First-principles data

Crystal; Symmetry; System; Functional; Result; lab value
cubic ordered SnSe0.75S0.25; Pm-3m, No. 221; biaxial ε∥ = +2.4%, (111) plane; HSE; calculated electronic band gap 0.00 eV; unstrained SnSe0.75S0.25 (alloy, Pnma): band gap = 0.94 eV (300 K)
rhombohedral ordered Ga0.2Al0.8As; R3m, No. 160; biaxial ε∥ = +1.2%, (0001) plane; PET-MAD-S 1.6 (machine-learned potential); "strain-induced change in total energy 3.210 meV/atom; average in-plane stress (σxx + σyy)/2 (tensile > 0) 1.810 GPa"; -
vacancy-ordered double perovskite cesium hexachloroplatinate; Fm-3m, No. 225; biaxial ε∥ = -0.75%, (001) plane; GGA-PBEsol; "strain-induced change in total energy 0.320 meV/atom; average in-plane stress (σxx + σyy)/2 (tensile > 0) -0.158 GPa"; -
orthorhombic iron diselenide; -; -; GW (G₀W₀@PBE); calculated lowest direct band-gap energy E_dir 0.878 eV; -
rhombohedral AlGaO3; R-3, No. 148; biaxial ε∥ = +1.2%, (10-10) plane; GGA-PBEsol; calculated lowest direct band-gap energy E_dir 3.506 eV; AlGaO3 (alloy, R-3c): band gap = 6.45 eV (film, XPS energy-loss onset)
zircon-type lutetium phosphate; -; -; SevenNet-l3i5 (machine-learned potential); ΔHf -3.06 eV per atom; formation enthalpy = -1956 kJ/mol (powder, 298.15 K, oxide-melt solution calorimetry)
hexagonal Mn3W2Si; P63/mmc, No. 194; -3.6% strain applied along the [0001] axis; GGA-PBEsol; total magnetic moment per atom 0.61 Bohr magnetons per atom; -
cubic molybdenum ditelluride (MoTe2); Pa-3, No. 205; -; rev-vdW-DF2; "crystal density 7.670 g/cm^3; mean nearest-neighbour distance 2.776 Å; unit-cell edge length a 6.725 Å; d_min(Mo–any atom) 2.776 Å"; MoTe2 (hexagonal, P63/mmc): density = 7.7 g/cm³ (298 K)
monoclinic ordered Ba0.5Sr0.5Pd2P2; C2/m, No. 12; -; GGA-PBE; ΔHf -0.80 eV per atom; -
Hf2Zr2N3; R3m; +0.8% biaxial strain in the (0001) plane; GGA-PBE; "density of states within about 0.2 eV of the Fermi energy 0.658 states/eV per atom; strain-induced change in total energy 2.222 meV/atom; average in-plane stress (σxx + σyy)/2 (tensile > 0) 3.176 GPa"; -
trigonal ordered AgGaS0.5Se1.5; P3m1, No. 156; -; PBE+D3(BJ); atomic volume 24.1 Å^3/atom; -
W3MoS8; Pmm2; -1.5% biaxial strain in the (010) plane; PET-OMat-S+D3(BJ) (machine-learned potential); "strain-induced change in total energy 6.711 meV/atom; average in-plane stress (σxx + σyy)/2 (tensile > 0) -4.179 GPa"; -